We ran r2SCAN+rVV10 on a (001)-oriented surface of Ca<sub>3</sub>Ag<sub>3</sub>Zn<sub>8</sub> [No. 71] and found that its WF is 3.42 eV.

When a (105)-oriented surface of Zr<sub>7</sub>Pd<sub>3</sub> [No. 123] is calculated with DFT (r2SCAN), the WF is 3.92 eV.

When a (001)-oriented surface of NiMn<sub>2</sub>N<sub>2</sub> [No. 139] is calculated with RPBE, the H adsorption energy (RPBE) is 0.37 eV, the ΔE<sub>ads</sub>(OH) at the RPBE level is 0.63 eV and the H adsorption energy minus OH adsorption energy (RPBE) is -0.26 eV.

When a (01-1)-oriented surface of low-temperature Mn<sub>4</sub>Al<sub>11</sub> is calculated with DFT (r2SCAN), the WF is 4.36 eV.

When Ge<sub>3</sub>Te<sub>2</sub>Se [No. 164] is calculated with r2SCAN+rVV10, the heat of formation is -0.06 eV/atom.

We ran the study of adsorption in BEEF-vdW (on RPBE's structures) on a (111)-oriented surface of fluorite-type cobalt disilicide and found that its BEEF-vdW ensemble spread of the H* binding energy is 0.07 eV, its σ(E<sub>ads</sub>) of CO from the BEEF-vdW ensemble is 0.18 eV and its BEEF-vdW ensemble spread of the difference between the H* and CO* binding energies is 0.13 eV.

We ran RPBE on the (100) surface of RhTe2 [Pa-3] (remark: on (100), next to Rh and Te) and found that its RPBE energy barrier for dissociative chemisorption of O<sub>2</sub>(g) is 0.73 eV, its dissociation barrier of adsorbed O<sub>2</sub> (RPBE) is 0.85 eV, its O<sub>2</sub> dissociation TS energy (RPBE) is 0.73 eV and its E<sub>ads</sub>(dissociated O<sub>2</sub>, adjacent fragments, RPBE) is -0.68 eV.

When Ti6CN2 [P42/mnm] is calculated with DFT (r2SCAN), the heat of formation is -1.23 eV/atom.

When calcium nitride fluoride [No. 141] is calculated with hybrid DFT (HSE06), the heat of formation is -2.07 eV/atom.

We ran DFT (r2SCAN) on YAg<sub>3</sub>Cl<sub>6</sub> [No. 12] and found that its net magnetization is 0.00 Bohr magnetons per atom.

When La3CoO7 [Cmcm] is calculated with hybrid DFT (HSE06), the calculated minimum direct band gap is 0.60 eV.

We ran hybrid DFT (HSE06) on Y<sub>2</sub>Ge<sub>3</sub>O<sub>9</sub> [No. 193] and found that its heat of formation is -2.42 eV/atom.

When Mn<sub>2</sub>CrO<sub>5</sub> [No. 2] is calculated with hybrid DFT (HSE06), the volume is 9.9 Å³/atom.

We ran the study of adsorption in HSE06+D4 (starting from r2SCAN's structures) on a (1-12)-oriented surface of BaSrPrNbO<sub>6</sub> [No. 2] and found that its adsorption energy E<sub>ads</sub> of CO calculated using HSE06 with the D4 dispersion correction is -1.46 eV.

When SrGe<sub>2</sub>O<sub>5</sub> [No. 64] is calculated with derived from a search for surface states (r2SCAN), the bulk bandgap retention at the surface with a semilocal functional is 100 %.

We ran DFT (r2SCAN) on hexagonal chromium disilicide and found that its elongation of the equilibrium crystal shape is 1, its flatness of the equilibrium crystal habit is 1.02, its weighted surface energy γ̄ (Wulff shape) is 2.179 J m-2, its formation energy of a 5-nanometer particle is -0.047 eV/atom and its degree of sphericity of the equilibrium crystal habit is 0.95.

When orthorhombic Ni<sub>4</sub>Nb<sub>2</sub>O<sub>9</sub> [No. 60] is calculated with r2SCAN+rVV10, the ρ is 6.02 g cm⁻³, the E<sub>hull</sub> (compound itself excluded from the hull) is 14 meV per atom and the cohesive energy is 5.95 eV/atom.

We ran DFT (r2SCAN) on a (110)-oriented surface of Mn<sub>17</sub>Fe<sub>12</sub> [No. 217] and found that its DFT-r2SCAN adsorption energy of atomic oxygen is -1.40 eV, its DFT-r2SCAN adsorption energy of atomic carbon is 1.80 eV and its r2SCAN adsorption energy of C relative to that of O is 3.19 eV.

When a neutral Te vacancy in LiCd2InTe4 [I-42m] is calculated with r2SCAN+rVV10, the ΔM<sub>tot</sub> per vacancy is 0.00 Bohr magnetons.

When Ca<sub>3</sub>Ti<sub>8</sub>SnF<sub>40</sub> [No. 8] is calculated with PBE0, the volume is 16.1 Å³/atom.

We ran DFT (r2SCAN) on Li<sub>2</sub>Ba<sub>4</sub>Cd<sub>3</sub>P<sub>6</sub> [No. 63] and found that its net magnetization is 0.00 Bohr magnetons per atom.

We ran DFT (r2SCAN) on MoRu3P2 [Pmn21] and found that its heat of formation is -0.55 eV/atom.

We ran DFT (r2SCAN) on lithium oxalate [No. 14] and found that its heat of formation is -1.72 eV/atom. Experimentally, Li2C2O4 (P21/c) has a formation enthalpy of -1375 kJ/mol (powder, 298.15 K, solution calorimetry).

When Ba<sub>3</sub>La<sub>4</sub>O<sub>9</sub> [No. 146] is calculated with HISS, the calculated electronic band gap at the HISS level is 5.03 eV and the calculated E<sub>g</sub>^dir − E<sub>g</sub> (HISS) is 0.00 eV.